Compound, Space group, System, Method, Remark, Result, observed
platinum disulfide (PtS₂), P-3m1, "freestanding sheet, 1 ML", r2SCAN, -, "theoretical direct gap E_g,dir 2.160 eV", -
SnPtSe4, P2/m, "sheet, 1 layer", rVV10, -, ⟨d_NN⟩ 2.601 Å; thickness t measured between outermost atomic centres 3.071 Å; cell parameter a 3.834 Å; lattice parameter b 6.634 Å, -
In2GaAlP4, P-42m, "neutral In-on-Ga antisite, 32-atom cell, from the pure elements", MACE-MPA-0 (machine-learned potential), -, energy of formation 0.4 eV, -
NbWSi₄, C2/m, "(100) facet, film 4.0 angstroms in thickness", PBE, -, workfunction 4.5 eV, -
wurtzite-derived β-copper gallium oxide, -, -, r2SCAN, -, E_f -1.3 eV per atom, -
diamond cubic silicon, Fd-3m, "neutral hydrogen interstitial defect, 32-atom supercell, referenced to the pure elements", r2SCAN, doubtful: it includes the strain energy of another functional's geometry, energy of formation 1.7 eV, -
ordered SnSe₀.₂₅S₁.₇₅, P3m1, "freestanding sheet, thickness of 2 layers", HSE06@PBE, doubtful, conduction band minimum below the vacuum level 4.9 eV, -
TaSiC₂, P3m1, -, LDA, -, density of states within about 0.4 eV of the Fermi energy 0.361 states/eV per atom, -
TaWSi₄, Cmmm, -, r2SCAN, -, E_f -0.3 eV per atom, -
zirconium nitride chloride (ZrNCl), R-3m, "freestanding sheet, thickness of 2 layers", vdW-DF-cx, -, electron effective mass m* 0.58 mₑ, -
In₅PAs₃Sb, Cm, "neutral antisite antimony on the arsenic sublattice (site 1 of 3), 30-atom supercell, referenced to the pure elements", PBEsol, -, energy of formation 0.4 eV, -
TlGaSSe, -, "neutral antisite sulfur on the selenium sublattice in a sheet, 36-atom supercell, referenced to the pure elements", PBE, -, energy of formation 0.0 eV, -
W₂MoSi₆, I4/mmm, "(110) facet, film 9.1 angstroms in thickness", PBEsol, -, γ_surf 2.5 J m⁻², -
1T-tin diselenide, -, "freestanding sheet, thickness of 4 layers", PBE+D3(BJ), -, conduction band minimum below the vacuum level 5.3 eV, SnSe2 (P-3m1): electron affinity = 5.18 eV (n-type)
Ge₃Sn₂SiN₈, C2, -, PET-MAD-S 1.6 (machine-learned potential), -, bulk modulus 185 GPa, -
HfZrSi2O8, I-4m2, "neutral Si vacancy (site 2 of 2), 48-atom cell", PBEsol, -, mean radial displacement of the defect's first coordination shell (positive outward) 0.062 Å; maximum host-atom displacement 0.093 Å, -
A15 V₃Ir, -, "neutral antisite vanadium on the iridium sublattice, V-rich environment, 32 atoms per supercell", LDA, doubtful: it includes the strain energy of another functional's geometry, energy of formation -0.2 eV, -
SrCaBr₂Cl₂, R3m, -, HSE06@PBE, -, theoretical bandgap 5.7 eV, -
Li2AuGa, F-43m, -, PET-OMat-S (machine-learned potential), -, volume per atom 15 A^3/atom, volume = 14.81 Å³/atom (diffraction)
YB₂C₂, P4/mbm, "neutral carbon-site vacancy, 40-atom supercell, referenced to the pure elements", rev-vdW-DF2, doubtful: it includes the strain energy of another functional's geometry, energy of formation 3.4 eV, -
hexagonal La2O3, P-3m1, "(0001) surface, 6.0 Å film", PBEsol, -, γ_surf 0.8 J m⁻², -
ordered Hf₀.₅Zr₀.₅, P-6m2, "neutral antisite hafnium on the zirconium sublattice, Hf-rich environment, 36 atoms per supercell", PBE, -, energy of formation 0.0 eV, -
ordered Sn₀.₂₅Si₀.₇₅, R3m, -, r2SCAN, -, theoretical largest spacing between adjacent energy levels near the Fermi level 0.342 eV; theoretical ε(lowest unoccupied) − ε(highest occupied) 0.342 eV, -
La₂BiAlO₆, R-3, -, AM05, -, electron effective mass m* 0.85 mₑ, -
BeCl2, P-3m1, "sheet, 3 layers", PBE+D3(BJ), -, conduction band minimum below the vacuum level 1.7 eV, -
α-cristobalite germanium dioxide, -, "(001) facet, film 14.4 angstroms in thickness", SCAN, doubtful: it includes the strain energy of another functional's geometry, γ_surf 1.7 J m⁻², -
tetragonal rutile vanadium dioxide, -, "(001) facet, film 5.7 angstroms in thickness", PBE+U, -, theoretical bandgap 1.2 eV, bulk VO2 (phase not stated): band gap = 0.6 eV (approximate value)
InGaPSb, P3m1, "(11-20) facet, film 8.4 angstroms in thickness", LDA, -, conduction band minimum below the vacuum level 4.1 eV, -
CoNiSi₄, P4/mmm, "(101) facet, film 12.3 angstroms in thickness", PBEsol, -, workfunction 5.0 eV, -
BiSc₂InN₄, P4/mmm, "neutral bismuth-site vacancy, 32 atoms/cell", PBE, -, density of states within about 0.4 eV of the Fermi energy 0.134 states/eV per atom, -
monoclinic dicopper tin trisulfide, -, "(010) facet, film 11.4 angstroms in thickness", PBEsol, -, conduction band minimum below the vacuum level 4.8 eV, -
ordered W₀.₅Mo₀.₅Si₂, Cmmm, -, SevenNet-0 (machine-learned potential), -, bulk modulus 213 GPa, -